SCAN predicts that CsCl-type ZrRu has a DOS within ~0.2 eV of EF of 0.243 states/eV per atom, a mean magnitude of the group velocity on the Fermi surface of 7.555 10⁵ m/s, a GH of 94.36 GPa, a VRH Young's modulus of 244.0 GPa, an elastic tensor component C11 of 370.4 GPa and an elastic tensor component C12 of 109.2 GPa.
r²SCAN predicts that trigonal VWS3Te (P3m1) (on the lattice of TaWS3Te) has a DOS within ~0.2 eV of EF of 0.174 states/eV per atom, a spin polarization ratio near the Fermi energy of 37.17 % and a largest single-site spin moment (m_max) of 1.211 μ_B.
rev-vdW-DF2 gives rhombohedral Ti4WC5 (R-3m) (+2% uniaxial strain along [0001]) a DOS within ~0.2 eV of EF of 0.227 states/eV per atom.
PBEsol gives a two-dimensional (2D) nanosheet of MoTe2 a DOS within ~0.2 eV of EF of 0.226 states/eV per atom.
MS2 gives monoclinic ordered Hf0.25Ti0.75Si (Pm) a DOS within ~0.2 eV of EF of 0.274 states/eV per atom.
PBEsol predicts that orthorhombic CoRu (Cmme) (on the lattice of CoFe) has a DOS within ~0.2 eV of EF of 1.736 states/eV per atom, a mean magnitude of the group velocity on the Fermi surface of 2.658 10⁵ m/s, a spin polarization ratio near the Fermi energy of -22.65 % and a largest single-site spin moment (m_max) of 1.571 μ_B.
MS2 gives orthorhombic TiWAl2 (Pmmm) a DOS within ~0.2 eV of EF of 0.490 states/eV per atom and a mean magnitude of the group velocity on the Fermi surface of 4.283 10⁵ m/s.
r²SCAN gives cubic LiWO3 (Pm-3m) a DOS within ~0.2 eV of EF of 0.197 states/eV per atom.
WC gives orthorhombic TaRuRhCo (Pmmm) a DOS within ~0.2 eV of EF of 0.949 states/eV per atom and a mean magnitude of the group velocity on the Fermi surface of 3.698 10⁵ m/s.
PBEsol predicts that hexagonal TaSiC2 (P63mc) (+5.4% shear strain between [1-100] and [11-20]) has a DOS within ~0.2 eV of EF of 0.363 states/eV per atom, an E_strained − E_unstrained of 14.72 meV atom⁻¹ and a stress in shear of 7.190 GPa.
PBE gives hexagonal VMoN2 (P-6m2) a DOS within ~0.2 eV of EF of 0.393 states/eV per atom and a mean magnitude of the group velocity on the Fermi surface of 3.744 10⁵ m/s.
r2SCAN+D4 gives rhombohedral InBSb2 (R3m) (at 1.5 GPa) a DOS within ~0.2 eV of EF of 0.168 states/eV per atom.
WC predicts that NiZn (R-3m) (started as C2/m) has a DOS within ~0.2 eV of EF of 0.737 states/eV per atom, a mean magnitude of the group velocity on the Fermi surface of 4.300 10⁵ m/s and a ΔE relative to the CsCl-type structure of 132.2 meV atom⁻¹.
r²SCAN predicts that SrCu2As2 (P-3m1) (-2.4% biaxial strain in the (0001) plane) has a DOS within ~0.2 eV of EF of 0.536 states/eV per atom, an E_strained − E_unstrained of 7.241 meV atom⁻¹ and an average in-plane stress (tensile positive) of -2.509 GPa.
optB88-vdW predicts that 1T-NiTe2 (P-3m1) has a DOS within ~0.2 eV of EF of 0.592 states/eV per atom and a mean magnitude of the group velocity on the Fermi surface of 5.245 10⁵ m/s.
PBE predicts that B20 MnSi (P213) (+3% uniaxial strain along [110]) has a DOS within ~0.2 eV of EF of 0.626 states/eV per atom, a spin polarization ratio near the Fermi energy of -54.19 %, a largest single-site spin moment (m_max) of 1.080 μ_B, an E_strained − E_unstrained of 10.24 meV atom⁻¹ and a uniaxial stress σ (positive in tension) of 9.508 GPa. In experiments on unstrained MnSi (cubic B20, P213), the ordered moment is 0.4 μB (for Mn, 0 K).
SCAN predicts that orthorhombic Sc2PI (Fmmm) (at 3 GPa) has a DOS within ~0.2 eV of EF of 0.521 states/eV per atom.
r2SCAN+rVV10 gives tetragonal ordered CdSe0.5Te0.5 (P4/nmm) (started as P4/nmm) a DOS within ~0.2 eV of EF of 0.217 states/eV per atom.
PBE predicts that Hf3TiN4 (I4/mmm) (+2.4% biaxial strain in the (001) plane) has a DOS within ~0.2 eV of EF of 0.375 states/eV per atom and an average in-plane stress (tensile positive) of 13.20 GPa.
r²SCAN gives monoclinic ordered Si0.5Sn0.5 (Cm) a DOS within ~0.2 eV of EF of 0.037 states/eV per atom.
PBEsol predicts that trigonal CoPd (P3m1) (spins ferromagnetic) has a DOS within ~0.2 eV of EF of 1.151 states/eV per atom, a spin polarization ratio near the Fermi energy of -60.36 % and a largest single-site spin moment (m_max) of 1.950 μ_B. Measurements on CoPd (phase not stated) find an ordered moment of 1.97 μB (for Co, neutron diffraction).
RPBE+D3 predicts that Sb2Te3 (C2/c) (at 2 GPa) (remark: doubtful) has a DOS within ~0.2 eV of EF of 0.386 states/eV per atom.
LDA predicts that orthorhombic TaSi (Cmmm) has a DOS within ~0.2 eV of EF of 0.424 states/eV per atom and a mean magnitude of the group velocity on the Fermi surface of 8.110 10⁵ m/s.
PBEsol gives tetragonal YPt2AlP (P4/nmm) a DOS within ~0.2 eV of EF of 0.665 states/eV per atom.
vdW-DF-cx gives AuScSe2 (I41/amd) a DOS within ~0.2 eV of EF of 0.261 states/eV per atom.
PBEsol predicts that cubic NaPb2Se6I (Fm-3m) has a DOS within ~0.2 eV of EF of 0.697 states/eV per atom.
RPBE gives cubic NbP (Fm-3m) a DOS within ~0.2 eV of EF of 0.720 states/eV per atom.
r²SCAN gives monoclinic ordered Hf0.5Ti0.5Ge0.5Si1.5 (C2) (-1% uniaxial strain along [100]) a DOS within ~0.2 eV of EF of 0.323 states/eV per atom.
PBE predicts that anti-NiAs-type NbN (at 5 GPa) has a DOS within ~0.2 eV of EF of 0.201 states/eV per atom, a mean magnitude of the group velocity on the Fermi surface of 4.604 10⁵ m/s, a free-carrier plasma energy averaged over all directions of 3.364 eV, a basal-plane Drude plasma energy ħω_p of 3.135 eV, an ωp ∥ c of 3.781 eV and a (ρλ)_avg over directions of 21.50 10⁻¹⁶ Ω m². As measured, NbN (Fm-3m) has a plasma energy of 9.15 eV (film, Drude-Lorentz fit to a published dielectric function), a plasma energy of 10.6 eV (film, ellipsometry) and a plasma energy of 7.17 eV (film, 295 K, Drude-Lorentz fit to published optical spectra).
LDA gives tetragonal NbWCr2N2 (P4mm) (remark: doubtful: the average over energy may be far from the value at the Fermi level itself, and can even change the other way) a DOS within ~0.2 eV of EF of 0.408 states/eV per atom.
LAK gives hexagonal YGa2 (P6/mmm) a DOS within ~0.2 eV of EF of 0.365 states/eV per atom and a mean magnitude of the group velocity on the Fermi surface of 6.972 10⁵ m/s.
PBE predicts that tetragonal PtCu3Al4 (P4/mmm) has a DOS within ~0.2 eV of EF of 0.259 states/eV per atom.